## P2 Se1 (No. 11), (001) plane strained biaxially by +0.75%
rVV10 results
volume: 23 Å³/atom

## S1 Se1 Te2 Zr2 (No. 156), [11-20] axis strained uniaxially by -1%
r2SCAN+D3(BJ) results
volume: 27 Å³/atom

## CuO (P42/mmc)
DFT-LDA results
volume: 10 Å³/atom
expt.: CuO (C2/c): volume 10.11 Å³/atom (diffraction)

## barium tin sulfide BaSnS3 (No. 167)
MACE-MPA-0 (machine-learned potential) results
volume: 26 Å³/atom

## La-Ir-Al compound LaIrAl6 (No. 123)
SG4 results
volume: 19 Å³/atom

## 1T-MnSe2, (0001) plane strained biaxially by +2.25%
r2SCAN+rVV10 results
volume: 21 Å³/atom
expt.: unstrained MnSe2 (Pa-3): volume 22.02 Å³/atom (diffraction)

## Y-V-Pt compound Y2VPt3 (No. 166)
PET-OMat-S (machine-learned potential) results
volume: 19 Å³/atom

## NaLi2VS2Se2 (Cmm2)
GGA-PBEsol results
volume: 31 Å³/atom